With HSE12s, we obtain for a Sb-on-Ge substitution (Sb_Ge) in Co7Ti4Ge6 [Im-3m, no. 229] (doped with 16.7% antimony) a density of states within about 0.4 eV of the Fermi level of 0.387 states/eV per atom.
With DFT (PBEsol), we obtain for AuRu4Sc5 [P4/mmm, no. 123] a bulk modulus of 146 GPa.
Calculations on an O-on-N substitution (O_N) in Sr3NBi [P6_3/mmc, no. 194] (1 in every 6 substituted) with r2SCAN meta-GGA (remark: doubtful) yield a substitution energy of -3.26 eV.
Calculations on RuCs4O4 [C2/m, no. 12] with DFT-LDA (remark: doubtful: the gap is so narrow that the bands may be crossed or inverted) yield a calculated band gap of 0.10 eV.
With MS-B86bl, we obtain for a film with its surfaces parallel to the (100) planes of AlGaAu2Ca (slab thickness of about 8 Å) a calculated band gap of 0.00 eV.
With r2SCAN meta-GGA, we obtain for a Li-on-Pd substitution (Li_Pd) (5-fold site) in Pd2LaSbP [Cmme, no. 67] (1 in every 12 substituted) a density of states within about 0.4 eV of the Fermi level of 0.400 states/eV per atom.
Calculations on MgHgO2 [R-3m] with HSE06 hybrid DFT yield an elastic constant C44 of 5.05 GPa and a Poisson's ratio (Hill average) of 0.364.
Calculations on a neutral Ti monovacancy (V_Ti) (15-fold site) in Ni7Ti6 [R-3m, no. 166] (supercell of 52 atoms) with HSE12s yield a density of states within about 0.4 eV of the Fermi level of 0.692 states/eV per atom.
Calculations on a neutral Bi-on-In antisite defect (Bi_In) in BiIn2Te [R-3m, no. 166] (supercell of 28 atoms) with OFR2 (remark: doubtful) yield a density of states within about 0.4 eV of the Fermi level of 0.408 states/eV per atom.
Calculations on a Sn-on-Sb substitution (Sn_Sb) in In6P2As3Sb [P-4m2, no. 115] (1 in every 4 substituted) with PET-OMat-S (machine-learned potential) yield a substitution energy of 0.53 eV.
With DFT-LDA, we obtain for a neutral Ge monovacancy (V_Ge) (site 9 of 11) in SnGe11Si2 [Cm, no. 8] (supercell of 42 atoms) a net spin moment of the cell of 0.000 μB and a largest spin moment on one atom of 0.000 μB.
Calculations on W substituting for Ga in zinc-blende GaP [F-43m] (1 in 16) with r²SCAN+D3(BJ) yield a calculated widest gap near the Fermi level of 0.550 eV and a calculated gap between filled and empty levels of 0.000 eV. Measurements on undoped GaP (zinc blende, F-43m) find a band gap of 2.34 eV (10 K).
With r2SCAN meta-GGA, we obtain for rocksalt InSe(001) surface [Fm-3m, no. 225] (thickness t = 8.7 Å) a surface energy of 0.26 J/m2.
With r²SCAN+D3(BJ)-ATM, we obtain for Ti substituting for Ca in CaAl2O4 [P21/m] (1 in 4) a net spin moment of the cell of 2 μB and a largest spin moment on one atom of 1.526 μB.
With BEEF-vdW, we obtain for a neutral O monovacancy (V_O) (site 3 of 5) in Lu2GeSiO7 [Cm, no. 8] (pure-element reservoirs, 33-atom supercell) (remark: doubtful: it includes the strain energy of another functional's geometry) a defect formation energy of 3.92 eV.
With r²SCAN+D3(BJ)-ATM, we obtain for a Sn-on-Ge substitution (Sn_Ge) (next to 3 Ir) in PdIrMg4Ge2 [P-6m2, no. 187] (doped with 25% tin) a density of states within about 0.4 eV of the Fermi level of 0.187 states/eV per atom.
With r2SCAN meta-GGA, we obtain for a neutral Cu-on-Rh antisite defect (Cu_Rh) (next to 1 Cu, 8 Hf and 5 Rh) in CuRh4Hf5 [P4/mmm, no. 123] (supercell of 40 atoms) a mean outward shift of the defect site's first shell of neighbours of -0.012 Å and a largest shift of a host atom of 0.107 Å.
Calculations on InAuTe2(001) surface [I-42m, no. 121] (thickness t = 13.8 Å) with r2SCAN meta-GGA yield an ionization energy of 5.79 eV.
Calculations on Ag3AuY2 [P4mm, no. 99] with HSE06 hybrid DFT (remark: doubtful: it includes the strain energy of another functional's geometry) yield an energy of formation of -0.50 eV/atom.
With r2SCAN meta-GGA, we obtain for Cd3SSeTe [Imm2, no. 44] a volume of 29.7 Å³/atom.
Calculations on a neutral O monovacancy (V_O) in LuRbO2 [P6_3/mmc, no. 194] (supercell of 32 atoms) with vdW-DF-C09 yield a calculated widest gap near the Fermi level of 2.130 eV and a calculated gap between filled and empty levels of 0.617 eV.
Calculations on InCuPd2(11-20) surface [P3m1, no. 156] (thickness t = 8.7 Å) with r2SCAN meta-GGA yield a calculated band gap of 0.00 eV.
Calculations on AlIrTcTa(110) surface [F-43m, no. 216] (thickness t = 10.9 Å) with r²SCAN+SOC (remark: doubtful: it includes the strain energy of another functional's geometry) yield a surface energy of 2.90 J/m2.
With DFT (PBEsol), we obtain for PdLiH(110) surface [P4/mmm, no. 123] (thickness t = 3.9 Å) a calculated band gap of 0.00 eV.